DFT results

According to PBE0, B2NP (space group P-4m2) has a computed direct band gap of 2.121 eV.
According to r2SCAN+rVV10, Ni2CoPt6Mg3 (space group C2/m, No. 12) has a computed band gap E_g of 0.0 eV.
At the r²SCAN level, NiPtF6 (space group R-3) shows an atomic volume of 12 Å³ per atom. When NiPtF6 (R-3) is measured, the volume is 12.00 Å³/atom (diffraction).
At the HISS+SOC level, TiPS (space group Immm, No. 71) shows an atomic volume of 15 Å³ per atom.
According to PBEsol, MgAuCa2 (space group P4/mmm, No. 123) (remark: without LO-TO splitting) has a highest phonon wavenumber at q = 0 (without LO–TO splitting) of 259 1/cm.
According to PBEsol, Zr2AuGa (space group Cmmm) has a ν_H of 0.346, a polycrystalline longitudinal sound velocity of 4.394 km/s, a transverse sound velocity v_t of the polycrystalline aggregate of 2.133 km/s and a Debye temperature Θ_D from the average sound velocity of 269.3 K.
At the r²SCAN level, Cu2BaAs2 (space group P4/mmm, No. 123) (at the lattice parameters of BaPd2As2) shows an average nearest-neighbor distance of 2.763 Å and a mean Cu-site bond distance (CN = 4) of 2.592 Å.
At the SevenNet-l3i5 (machine-learned potential) level, LaSc5O9 (space group Cm) (-2.4% uniaxial strain along [010]) shows an atomic volume of 12 Å³ per atom.